Simulation summary

SevenNet-0 (machine-learned potential) run on Al1 Pt8 (No. 139), [001] axis strained by -3%, remaining dimensions unchanged finished: E_strained − E_unstrained = 10.20 meV atom⁻¹, σ_uniaxial (tensile > 0) = -7.101 GPa
GGA-PBEsol run on FeMn2PtNi4 (Pmmm) (remark: not the ground state; doubtful: it relaxed to a cell whose proportions differ from the given one's by over 8%) finished: magnetic moment per atom = 1.29 μ_B/atom
GGA-PBEsol run on Ga4 Mn1 Ru3 (No. 123), keeping the MnFe3Ga4 lattice finished: mean nearest-neighbour distance = 2.478 Å, average of the 8 shortest interatomic distances from the Ru site = 2.495 Å
r²SCAN run on barium metaniobate (BaNb2O6) (No. 51), -0.8% (010) biaxial strain (remark: doubtful) finished: hole effective mass (harmonic mean over directions) = 2.077 m0
HISS run on AuCu3-type UIn3 (remark: not the ground state) finished: computed energy band gap = 0.00 eV [experimental value: band gap 0 eV (a metal, no gap)]
GGA-PBEsol run on Co2 Fe1 Ge1 (No. 123), -0.8% (001) biaxial strain finished: out-of-plane strain normal to (001) = 1.260 %
GGA-PBEsol run on As2 Ca1 Li4 (No. 12), keeping the CaLi4P2 lattice finished: hole effective mass (harmonic mean over directions) = 0.329 m0
GGA-PBEsol run on Co2 Ge1 Ru1 Si2 (No. 38), ε_[001] = +1%, uniaxial (remark: doubtful: the average over energy may be far from the value at the Fermi level itself, and can even change the other way) finished: density of states within about 0.2 eV of the Fermi energy = 0.604 states/eV per atom
r²SCAN run on Os4Pd5 (I4/mmm) finished: density of states within about 0.2 eV of the Fermi energy = 1.056 states/eV per atom, shear modulus (VRH average) = 119.8 GPa, polycrystalline Young's modulus (Hill) = 311.7 GPa, elastic stiffness coefficient c11 = 391.6 GPa, elastic stiffness coefficient c12 = 172.0 GPa, elastic stiffness coefficient c13 = 202.1 GPa
GGA-PBEsol run on Cd1 Mg1 Rh8 Sn2 Zn4 (No. 139) finished: lowest Γ-point phonon frequency excluding acoustic modes (imaginary reported as negative) = 86.97 cm⁻¹
GGA-PBEsol run on Mg2Zn3O5 (Imm2), -4.5% biaxial strain in the (001) plane, other dimensions held finished: computed E_g^dir = 1.698 eV [experimental value: Zn0.6Mg0.4O (alloy, wurtzite, P63mc): optical gap 4.35 eV (film, 298 K, approximate, excitonic absorption edge, barrier layers, optical transmittance)]
PET-OMat-S (machine-learned potential) run on Cd1 Ga1 Hf4 N2 (No. 187) finished: elastic stiffness coefficient c44 = 72.28 GPa, Hill-averaged Poisson ratio = 0.269, longitudinal wave velocity of the polycrystalline aggregate = 4.534 km/s, S-wave velocity of the polycrystalline material = 2.548 km/s, Debye temperature derived from elastic moduli = 333.0 K
r²SCAN run on AgCu (P4/mmm) finished: Debye temperature derived from elastic moduli = 271.3 K
PET-MAD-S 1.6 (machine-learned potential) run on Hf4 Ir1 Zn3 (No. 47) finished: cell volume per atom = 17.5 Å3/atom
TM run on Ag5 Ti1 (No. 123) finished: reflectance at 589 nm = 62.85 %, refractive index n (λ = 589 nm) = 1.971, absorption index k at 589 nm = 3.521, refractive index n (λ = 193 nm) = 1.056, absorption index k at 193 nm = 1.603
vdW-DF2 run on Nb2 P4 Si4 Ta1 W1 (No. 107) finished: E_f = -0.28 eV/atom
r²SCAN run on Ge2 Y1 (No. 12) finished: cell volume per atom = 21.9 Å3/atom
GGA-PBEsol run on Ge1 Se2 Sn1 (No. 166), ε_[11-20] = +1%, uniaxial finished: E_strained − E_unstrained = 0.504 meV atom⁻¹, σ_uniaxial (tensile > 0) = 0.725 GPa
rev-vdW-DF2 run on TaSe2 (P-6m2), +1.8% shear strain between [1-100] and [0001] finished: computed energy band gap = 0.00 eV [experimental value: unstrained TaSe2 (2H, P63/mmc): band gap 0 eV (a metal, no gap)]
SevenNet-0 (machine-learned potential) run on As1 Mg1 P1 Si1 (No. 1), P1 ordering, 58% unlike pairs finished: E_f = -0.38 eV/atom
PET-OMAD-S (machine-learned potential) run on InGa2BP4 (Imm2) finished: energy difference ΔE with respect to the Amm2 ordered configuration = -23.20 meV atom⁻¹
r²SCAN run on Al3Cu4 (I4/mmm), -1% uniaxial strain along [001] finished: average Poisson strain = 0.410 %
r²SCAN run on Ga4AlAs5 (I-4), +1.5% biaxial strain in the (001) plane (remark: without LO-TO splitting) finished: highest Γ-point phonon frequency = 345 cm⁻¹
OFR2 run on Al4 Co2 Pt1 (No. 44) finished: density of states within about 0.2 eV of the Fermi energy = 0.472 states/eV per atom